We ran SevenNet-l3i5 (machine-learned potential) on the (10-10) surface of CrIr5 (P-62m) (12.2 Å film) and found that its surface energy per unit area is 3.2 J/m².
We ran LDA on the Ag8 Au2 Zn1(001) surface (C2/m, No. 12) (12.3 Å thick layer) (remark: doubtful: it includes the strain energy of another functional's geometry) and found that its surface energy per unit area is 1.6 J/m².
We ran r²SCAN+SOC on the neutral Sn self-interstitial (Sn_i) in Cu1 Sb1 Sn1 (P3m1, No. 156) (27-atom simulation cell, with respect to the elemental phases) (remark: doubtful: it includes the strain energy of another functional's geometry) and found that its formation energy is -0.1 eV.
We ran PBEsol+DMFT on Ti on the Ta site (Ti_Ta) in Ta2AlC MAX phase (P63/mmc, No. 194) (substitution level 1/16) and found that its maximum PM-phase persistent d-shell moment is 0.012 Bohr magnetons and its largest equal-time local magnetic moment of any d shell is 1.565 Bohr magnetons.
We ran r²SCAN+rVV10 on the Ba1 O3 Pd1(100) surface (C2/m, No. 12) (19.5 Å thick layer) and found that its IP is 4.0 eV.
When Au1 Ni2 Pt3 (P4/mmm, No. 123) is calculated with PBEsol+SOC, the net magnetic moment μ is 0.3 μB/atom.
We ran MACE-MPA-0 (machine-learned potential) on Ba1 Mg1 O8 Se2 (R-3, No. 148) and found that its ΔH_f is -1.7 eV atom⁻¹.
When a neutral Ga vacancy defect (Vac_Ga) in Ba3 Ga2 Zn4 (C2/m, No. 12) (27-atom host supercell) is calculated with BEEF-vdW, the density of states N(E) averaged over approximately E_F ± 0.4 eV is 0.865 states/eV per atom.
When a neutral Cs vacancy in Cs2SnZn2Te4 (P-1) (27-atom cell, from the pure elements) is calculated with r²SCAN-L (remark: doubtful: it includes the strain energy of another functional's geometry), the formation energy is 2.3 eV.
We ran r²SCAN on B1 Ni2 (I4/mmm, No. 139) and found that its average volume per atom is 9 Å^3/atom. In the lab, B1 Ni2 (I4/mcm) shows a volume of 8.82 Å³/atom (diffraction).
When Sn on the In site (Sn_In) in In2 Mg6 N1 (P4/mmm, No. 123) (substitution level 1/8) is calculated with OFR2, the density of states N(E) averaged over approximately E_F ± 0.4 eV is 0.325 states/eV per atom.
When B1 C4 Cs1 N4 (C2/c, No. 15) is calculated with HSE06, the a-axis length is 7.458 Å and the cell parameter along the c axis is 15.72 Å.
We ran SCAN+rVV10 on a neutral O vacancy defect (Vac_O) (site 3 of 4) in Cd1 Mg1 O8 Zn6 (P3m1, No. 156) (32-atom simulation cell, with respect to the elemental phases) (remark: doubtful: it includes the strain energy of another functional's geometry) and found that its formation energy is 5.0 eV.
We ran LDA on Ge3 Y5 (P63/mcm, No. 193) and found that its density of states N(E) averaged over approximately E_F ± 0.4 eV is 0.674 states/eV per atom.
We ran r²SCAN on Ba1 Co3 Ni1 O8 (R-3m, No. 166) and found that its a-axis length is 5.599 Å and its cell parameter along the c axis is 18.62 Å.
We ran PBEsol on Ca1 F6 Tc1 (Fm-3m, No. 225) and found that its Poisson's ratio (Voigt–Reuss–Hill average) is 0.331.